Computed values

rev-vdW-DF2 gives InGeAsS (P3m1, #156) a volume of 25 Å³/atom.
r2SCAN meta-GGA gives LaBiRuAlO6 (R3) (at 12 GPa) a lattice constant a of 5.500 Å, a lattice constant c of 12.63 Å, a density of 8.609 g/cm³, a mean distance to the nearest neighbour of 1.985 Å and a change in volume of -5.650 %.
r2SCAN meta-GGA gives AgPbIrH6 (P3m1, #156) a lowest optical phonon at the zone centre (negative if imaginary) of -215.9 cm⁻¹, a mean electronic relative permittivity of 6.713, a long-wavelength refractive index (mean over directions) of 2.591 and a birefringence (extraordinary less ordinary index) of -0.348.
r2SCAN+D3(BJ) gives ZnCu2SiS4 (Pmn2_1, #31) a static permittivity of 9.
WC predicts that Ba2MgSe3 (Immm) has an onset of strong absorption (10 per μm) of 2.577 eV, a reflectance at 589 nm of 25.97 %, a refractive index at 589 nm of 3.071, an extinction coefficient at 589 nm of 0.140, a refractive index at 193 nm of 1.851 and an extinction coefficient at 193 nm of 2.006.
r2SCAN meta-GGA predicts that ZnSnP2 (R3m, #160) (remark: without LO-TO splitting) has a top optical phonon of 340 cm-1.
MACE-MPA-0 (machine-learned potential) gives BaSrAuP (F-43m) an energy of formation of -0.9 eV/atom.
MACE-MPA-0 (machine-learned potential) gives NbAu2 (Cmcm, #63) (remark: without LO-TO splitting) a top optical phonon of 164 cm-1.
HSE06 hybrid DFT gives TiCu3S4 (P-43m, #215) (remark: without LO-TO splitting) a top optical phonon of 462 cm-1.
HISS predicts that NbNi6Cd (P4/mmm, #123) has a volume of 12 Å³/atom.
DFT (PBEsol) predicts that HfSi2O6 (Cm, #8) has an energy of formation of -2.8 eV/atom.
DFT-LDA gives AgC2S2O6F6 (P-1, #2) a density of states within about 0.4 eV of the Fermi level of 0.142 states/eV per atom.
r2SCAN meta-GGA gives CdInAsS (R3m, #160) an energy of formation of -0.6 eV/atom.
DFT (PBEsol) predicts that ReNi2 (Cmcm, #63) (remark: without LO-TO splitting) has a top optical phonon of 283 cm-1.
optB86b-vdW gives Ti4ZnC2P (P-6m2) a volume of 13 Å³/atom.
Experiment gives AlN (F-43m) a smallest direct gap of 5.93 eV (film, spectroscopic ellipsometry). r2SCAN meta-GGA gives rock salt AlN (+0.5% biaxial strain in the (001) plane) a computed smallest direct gap of 6.505 eV.